cubic Na$_3$PaSe$_4$ (I$\bar{4}$3m, #217); r2SCAN+rVV10; calculated min. direct gap: 1.59 eV
tetragonal CaCoO$_2$ (I$\bar{4}$2d, #122); r2SCAN+U; formation energy from the elements: -2.15 eV per atom
tetragonal Ti$_2$Cu$_2$In (P4/mbm, #127), ISPIN = 1; DFT-r2SCAN; formation energy from the elements: -0.17 eV per atom
orthorhombic K$_3$Mo$_6$O$_{16}$ (Pmma, #51); DFT-r2SCAN; V/N: 11.9 Å³/atom
KScO2 (R-3m); DFT-r2SCAN; modulus of rigidity (G): 69 GPa; Young's modulus of elasticity: 172 GPa
monoclinic zinc diphosphide; DFT-r2SCAN; ρ: 3.59 g/cm3; formation energy with respect to competing phases: -121 meV atom⁻¹; cohesive energy (E$_{coh}$): 3.08 eV per atom [experiment: density 3.55 g/cm³ (β, monoclinic)]
trigonal LiInP$_2$Se$_6$ (P$\bar{3}$1c, #163); r2SCAN+rVV10; calculated min. direct gap: 1.73 eV
Li2MnSe2 (Pmn21); r2SCAN+rVV10; largest site-resolved magnetic moment: 4.24 μB; spontaneous magnetization: 0.00 T; energy of the lowest non-ferromagnetic order relative to the ferromagnetic state: -84 meV per magnetic atom
NiAs-type cobalt monoantimonide (P6$_3$/mmc, #194); DFT-r2SCAN; magnetic moment per atom: 0.00 μB per atom
tetragonal KLa$_2$Cl$_5$ (I4/mcm, #140); HSE06+D3; V/N: 25.5 Å³/atom
trigonal BaPtTeO$_6$ (P312, #149); DFT-r2SCAN; ρ: 6.62 g/cm3; formation energy with respect to competing phases: -53 meV atom⁻¹; cohesive energy (E$_{coh}$): 4.56 eV per atom
cubic strontium disilicide; DFT-r2SCAN; formation energy from the elements: -0.42 eV per atom [experiment: SrSi2 (I41/amd): formation enthalpy -120.9 kJ/mol (298 K, Knudsen effusion mass spectrometry and weight loss)]
double perovskite Pb2FeMoO6; r2SCAN+rVV10; V/N: 12.4 Å³/atom
orthorhombic SrGe$_2$O$_5$ (Pbam, #55); DFT-HSE06; formation energy from the elements: -2.08 eV per atom
rhombohedral PdF$_3$ (palladium trifluoride) (R$\bar{3}$, #148); DFT-PBE; largest site-resolved magnetic moment: 0.89 μB; spontaneous magnetization: 0.00 T; energy of the lowest non-ferromagnetic order relative to the ferromagnetic state: -12 meV per magnetic atom [experiment: ordered moment 1.75 μB (powder, for Pd, neutron diffraction), saturation moment per atom 0.225 μB (LiSbF6 type, 4.2 K, magnetization vs 1/H)]
orthorhombic FeCo$_2$Ir$_5$ (Immm, #71); DFT-r2SCAN; largest site-resolved magnetic moment: 3.16 μB; spontaneous magnetization: 0.00 T; unsigned degree of spin polarisation at E$_F$: 0.0 %; energy of the lowest non-ferromagnetic order relative to the ferromagnetic state: -79.1 meV per magnetic atom
monoclinic La$_2$TaSbO$_8$ (P2, #3); DFT-r2SCAN; electronic dielectric permittivity ε$_{el}$ (r2SCAN meta-GGA): 4.19
tetragonal Ba$_2$PtO$_2$ (I4/mmm, #139); DFT-HSE06; calculated min. direct gap: 1.57 eV; ρ: 8.24 g/cm3; formation energy with respect to competing phases: 12 meV atom⁻¹
monoclinic RbCrF$_3$ (C2/c, #15); r2SCAN+U; ρ: 4.23 g/cm3
SbF3 (R3m); r2SCAN+D4; calculated min. direct gap: 6.08 eV
Ru2OsIr3Zn2 (P-6m2); DFT-PBE; modulus of rigidity (G): 132 GPa; Young's modulus of elasticity: 339 GPa
KBCl4 (I-42m); DFT-PBE; magnetic moment per atom: 0.00 μB per atom
Os2O5 (C2/c); DFT-r2SCAN; V/N: 10.9 Å³/atom
monoclinic NaCoZr$_2$F$_{11}$ (C2/m, #12); r2SCAN+U; ρ: 3.67 g/cm3; formation energy with respect to competing phases: 6 meV atom⁻¹
clinopyroxene ZnSiO3 (C2/c); DFT-r2SCAN; formation energy from the elements: -2.46 eV per atom [experiment: formation enthalpy -1262 kJ/mol (monoclinic, 298 K)]
orthorhombic Zr$_6$ZnGa$_3$ (Amm2, #38); DFT-r2SCAN; magnetic moment per atom: 0.00 μB per atom
trigonal CaMnTeO$_6$ (P312, #149); r2SCAN+U; magnetic moment per atom: 0.00 μB per atom
NaSr2Cd2Bi4 (C2/m); DFT (LDA); V/N: 29.4 Å³/atom
CsCuThS3 (Cmcm); DFT-r2SCAN; V/N: 28.1 Å³/atom
trigonal CaY$_2$C (P$\bar{3}$m1, #164), ISPIN = 1; DFT-r2SCAN; formation energy from the elements: -0.28 eV per atom
Be2GeSiN4 (I-42m); r2SCANh; magnetic moment per atom: 0.00 μB per atom
hexagonal ScReC$_2$ (P6$_3$/mmc, #194); DFT-PBE; K$_0$: 274 GPa